Computed values

| Compound | Symmetry | experimental value | Method | Result |
|---|---|---|---|---|
| ZrWSi | Ima2, orthorhombic | - | RPBE | density of states within about 0.2 eV of the Fermi energy 0.576 states/eV per atom |
| face-centered cubic cobalt metal | - | Co (cubic close-packed (fcc), nanocrystalline, Fm-3m): ordered moment 1.8 μB (film, 21.6 nm, for Co, 300 K, SQUID magnetometry) | PBE+SOC | density of states within about 0.2 eV of the Fermi energy 1.174 states/eV per atom; average electron speed at the Fermi level 3.681 10⁵ m/s; largest local magnetic moment (spin contribution) 1.726 Bohr magnetons |